Computed values

Formula  Symmetry  Case  Functional  Remark  Highest phonon wavenumber at q = 0 (without LO–TO splitting) [cm⁻¹]  lab value
tetragonal LuSF  P4/nmm, no. 129  -  r2SCAN meta-GGA  without LO-TO splitting  379  -
monoclinic Pb7S2Se2Te3  C2/m, no. 12  -  r2SCAN meta-GGA  without LO-TO splitting  182  -
rhombohedral Sr-Pt-Pd compound Sr2PtPd3  R-3m, no. 166  (10-10) in-plane biaxial strain of -1.6%  PET-MAD-S 1.6 (machine-learned potential)  without LO-TO splitting  219  -
MgCd3S3Se  P3m1  at 1 GPa  DFT-LDA  without LO-TO splitting  336  -
monoclinic Zn-Ga-Al compound Zn2GaAl  C2/m, no. 12  under 8 GPa  r2SCAN meta-GGA  without LO-TO splitting  306  -
AgP2  P21/c  -  GGA-PBEsol  without LO-TO splitting  468  -
tetragonal Hf-Ta-In compound HfTaIn4  P4/mmm, no. 123  +2% biaxial strain parallel to (001), zero out-of-plane strain  r2SCAN meta-GGA  without LO-TO splitting  160  -
K4H3F  I4/mmm  -  PET-MAD-S 1.6 (machine-learned potential)  without LO-TO splitting  660  -
ε1-copper germanide  -  -1.5% axial strain in the [001] direction  HSE06 hybrid DFT  without LO-TO splitting  230  -
MnP-type nickel germanide  -  (010) in-plane biaxial strain of +0.8%  HSE06 hybrid DFT  without LO-TO splitting  273  -
Ca3Ta2O8  C2/m  on the lattice of Ca3V2O8  GGA-PBEsol  without LO-TO splitting  963  -
Rh2ZnAl  Fm-3m  -1% uniaxial strain along [001]  SOGGA11  without LO-TO splitting  276  -
tetragonal potassium gallium telluride (KGaTe2)  I4/mcm, no. 140  -  GGA-PBEsol  without LO-TO splitting  223  -
tetragonal TaK2SBr5  I4mm, no. 107  -  GGA-PBEsol  without LO-TO splitting  467  -
rhombohedral Al2In5As4P3  R3m, no. 160  -  HSE06 hybrid DFT  without LO-TO splitting  439  -
D03 AlCu3  -  -  PET-OMat-S (machine-learned potential)  without LO-TO splitting  285  -
NiCu3Ag2  P-3m1  -  r2SCAN meta-GGA  without LO-TO splitting  269  -
rhombohedral rubidium iron fluoride (RbFeF6)  R-3m, no. 166  -  GGA-PBEsol  without LO-TO splitting  666  -
trigonal Cu-Co compound Cu2Co  P-3m1, no. 164  -  r2SCAN meta-GGA  doubtful; without LO-TO splitting  271  -
orthorhombic Ag-Al compound Ag3Al  Cmmm, no. 65  cell parameters taken from Zn3Al  r2SCAN meta-GGA  without LO-TO splitting  291  -
B2 AlIr  Pm-3m, no. 221  -2.25% axial strain in the [001] direction  GGA-PBEsol  without LO-TO splitting  301  -
moganite (silica)  -  (100) in-plane biaxial strain of +1.5%  r2SCAN meta-GGA  without LO-TO splitting  1204  unstrained SiO2 (rutile (stishovite), P42/mnm): highest zone-centre phonon = 967 cm⁻¹ (Raman scattering)
trigonal SnPb2SSe2  P-3m1, no. 164  (10-10) in-plane biaxial strain of +2%  BEEF-vdW  without LO-TO splitting  189  -
Ca3AuN  Pm-3m  -  HSE12s  without LO-TO splitting  328  -